Calculated properties

With PET-OMAD-S+D3(BJ) (machine-learned potential), we obtain for GaAl₂P₂As in Imm2 a formation enthalpy of -0.4 eV/atom.

Calculations on Cu2CdGeTeSSe2 in Cm with r2SCAN yield a formation enthalpy of -0.4 eV/atom.

With r2SCAN+rVV10, we obtain for Sr2Pd3O5 in Cmmm a formation enthalpy of -1.5 eV/atom.

Calculations on NaSe (disodium diselenide) in P6̄2m with PBEsol+D3 (remark: doubtful: it includes the strain energy of another functional's geometry) yield a formation enthalpy of -0.8 eV/atom. As measured, it has a formation enthalpy of -46.4 kcal/mol, or -1.01 eV/atom (298 K).

With PBEsol, we obtain for HfNb₂Mo₃N₆ in P312 a formation enthalpy of -1.0 eV/atom.

Calculations on La₂Pd₂Si in Immm with rev-vdW-DF2 (remark: doubtful: it includes the strain energy of another functional's geometry) yield a formation enthalpy of -0.8 eV/atom.

Calculations on MgPdNiIn in F-43m with HSE06 yield a formation enthalpy of -0.5 eV/atom.

With LDA, we obtain for NbVO₅ in Ama2 (remark: doubtful: it includes the strain energy of another functional's geometry) a formation enthalpy of -2.7 eV/atom.

With r2SCAN, we obtain for VCrW in I4mm a formation enthalpy of 0.0 eV/atom.

With r2SCAN, we obtain for In₄AlN₅ in Imm2 a formation enthalpy of -0.4 eV/atom.

Calculations on CdNbAu₂ in P4/mmm with r2SCAN yield a formation enthalpy of -0.2 eV/atom.

With PBEsol, we obtain for Hf₂PdCu in P4/mmm a formation enthalpy of -0.4 eV/atom.

Calculations on KRb₃Sr₄Bi₃As in I4mm with optPBE-vdW yield a formation enthalpy of -0.8 eV/atom.

With PBEsol+D3(BJ), we obtain for Na₃AuSe₂ in R3̄c a formation enthalpy of -0.8 eV/atom.

Calculations on SrSiNb2O8 in C2/m with r2SCAN yield a formation enthalpy of -2.9 eV/atom.

Calculations on Ti₂Mo₂Ru in I4/mmm with HSE06 (remark: doubtful: it includes the strain energy of another functional's geometry) yield a formation enthalpy of -0.5 eV/atom.

Calculations on BaIn₂Se₂Te₂ in Cccm with r2SCAN yield a formation enthalpy of -1.1 eV/atom.

Calculations on V2CAl in R-3m with SG4 yield a formation enthalpy of -0.5 eV/atom. In experiments on V2CAl (P63/mmc), the formation enthalpy is -188.3 kJ/mol (298 K, from measured equilibrium temperature).

With r2SCAN+SOC, we obtain for Li₂In₂S₃Se in C2 a formation enthalpy of -1.1 eV/atom.

With SevenNet-0 (machine-learned potential), we obtain for Pd₂RhIn₃ in P3̄m1 a formation enthalpy of -0.5 eV/atom.

With rev-vdW-DF2, we obtain for Y₃ZrN₄ in Cmmm (remark: doubtful: it includes the strain energy of another functional's geometry) a formation enthalpy of -2.0 eV/atom.

Calculations on YPt5Te in P4/mmm with LDA yield a formation enthalpy of -0.6 eV/atom.

With r2SCAN+D3(BJ), we obtain for BaSr2W2O9 in R3m (remark: doubtful: it includes the strain energy of another functional's geometry) a formation enthalpy of -3.0 eV/atom.

Calculations on CaLa₂Al₂ in Cmmm with PBEsol yield a formation enthalpy of -0.2 eV/atom.